First-principles data

Y3CF5 (P-62m), at 6 GPa by PBEsol => average volume per atom 13.1 Å^3/atom
CrOsHgZn (P4mm), at 8 GPa by r2SCAN => density of states within about 0.2 eV of the Fermi energy 0.711 states/eV per atom, average electron speed at the Fermi level 3.090 10⁵ m/s, spin polarization P close to the Fermi level 65.86 %, max. atomic spin moment m_s 3.476 μ_B
monoclinic ordered Sn0.125Si0.875C (#6) by SevenNet-0 (machine-learned potential) => average volume per atom 11.2 Å^3/atom
orthorhombic PtPdGe2 (platinum palladium germanide) (#31), at 2.5 GPa by PBE => calculated band-gap energy 0.00 eV
B2 CoGa by r2SCAN => average electron speed at the Fermi level 2.648 10⁵ m/s
tetragonal Ni-Pt-Cu-Al compound Ni2PtCuAl2 (#115) by PBEsol => average volume per atom 15.0 Å^3/atom
tetragonal ordered Sc0.5Al0.5N (#123) by r2SCAN => average volume per atom 10.0 Å^3/atom
trigonal ScCu2GaO4 (scandium copper gallium oxide) (#164) by PBEsol => calculated min. direct gap 1.532 eV
hexagonal KGeAsI2 (#187), at 1.5 GPa by PBE => density of states within about 0.2 eV of the Fermi energy 1.141 states/eV per atom
monoclinic ordered NiGe0.5Si0.5 (#4), -0.8% biaxial strain in the (001) plane by PET-OMat-S (machine-learned potential) => average volume per atom 12.3 Å^3/atom
Ca2TiNbO6 (P4/mmm), on the lattice of Sr2TiNbO6 by PBE => density of states within about 0.2 eV of the Fermi energy 0.213 states/eV per atom
tetragonal LiFe2ZnAs2 (lithium iron zinc arsenide) (#99), +2% uniaxial strain along [001], other dimensions held by MACE-MPA-0 (machine-learned potential) (remark: without LO-TO splitting) => highest phonon wavenumber at q = 0 (without LO–TO splitting) 357 cm⁻¹
InNaO (P4/mmm) by SevenNet-l3i5 (machine-learned potential) => Hill shear modulus 35.40 GPa, Young's modulus (Voigt–Reuss–Hill average) 80.62 GPa, highest Γ-point phonon frequency of the simulation cell 335.2 cm⁻¹
monoclinic GeSi2N4 (#6), +0.8% uniaxial strain along [001] by GFN1-xTB (tight binding) => average volume per atom 11.8 Å^3/atom
tetragonal Nb-Ta-Ru compound Nb2TaRu3 (#123) by PET-OMAD-S (machine-learned potential) => minimum optical phonon frequency ω_min at the Γ point (imaginary modes negative) 49.05 cm⁻¹
monoclinic PtGeNi2Si4 (#10) by PBEsol => density of states within about 0.2 eV of the Fermi energy 0.357 states/eV per atom
monoclinic TaTi2N3 (tantalum titanium nitride) (#8) by PBEsol => density of states within about 0.2 eV of the Fermi energy 0.711 states/eV per atom
cubic SmS (samarium sulfide) (#225) by PBEsol => a 5.688 angstrom, crystal density 6.583 g/cc, avg. NN distance r_NN 2.844 angstrom, shortest bond length from Sm to its first coordination sphere 2.844 angstrom, maximum first-shell Sm–neighbour separation r_max 2.844 angstrom [experimental value: a = 5.97 Å, density 5.64 g/cm³ (pycnometry)]
Cr3Co4CuO12 (Im-3) by PBE+U => formation energy from the elements -1.34 eV atom⁻¹
fluorite-type CoSi2 (#225), -1.5% biaxial strain in the (001) plane by LDA (remark: without LO-TO splitting) => highest phonon wavenumber at q = 0 (without LO–TO splitting) 365 cm⁻¹
cubic Co (#229) by PBE => net magnetization 1.75 μB per atom [experimental value: saturation moment per atom 1.41 μB (bcc)]
rhombohedral La2NiZnSe6 (lanthanum nickel zinc selenide) (#148) by PET-OMAD-S (machine-learned potential) (remark: without LO-TO splitting) => highest phonon wavenumber at q = 0 (without LO–TO splitting) 229 cm⁻¹
tetragonal Eu-Mn-Al compound EuMn4Al8 (#139) by PBE+U => average volume per atom 15.6 Å^3/atom
hexagonal ordered InSe0.5S0.5 (#187), -1.5% biaxial strain in the (0001) plane by PBE+D3(BJ) => relative change in the (0001) interplanar spacing 1.027 %
ZrO2 (P42/nmc), +3% uniaxial strain along [110] by MACE-MPA-0 (machine-learned potential) => average volume per atom 12.0 Å^3/atom [experimental value: unstrained ZrO2 (P42/nmc): volume 11.16 Å³/atom (diffraction)]
Sn2GeS3 (P-3m1) by PET-OMAD-S (machine-learned potential) => Hill shear modulus 28.91 GPa, Young's modulus (Voigt–Reuss–Hill average) 75.20 GPa, elastic modulus C11 98.95 GPa, elastic modulus C12 32.36 GPa, elastic modulus C13 54.00 GPa, elastic modulus C33 87.89 GPa
rutile TiO2, +3% biaxial strain in the (100) plane by PBE => strain energy E_s 19.17 meV per atom, half-trace of the in-plane stress tensor (compression negative) 9.629 GPa
CdBeSeTe (Pmm2) by PET-OMat-S (machine-learned potential) => minimum optical phonon frequency ω_min at the Γ point (imaginary modes negative) 64.07 cm⁻¹
tetragonal Ag-Al compound AgAl4 (#139), on the lattice of CuAl4 by LDA => calculated band-gap energy 0.00 eV
monoclinic InGa4BN6 (#8) by revPBE => m_h* (harmonic average over directions) 0.498 m₀
orthorhombic Sn2SiGeO8 (#47) by rSCAN => calculated band-gap energy 1.69 eV
trigonal SnAsBr (#156) by r2SCAN+D3(BJ) (remark: doubtful) => m_h* (harmonic average over directions) 0.267 m₀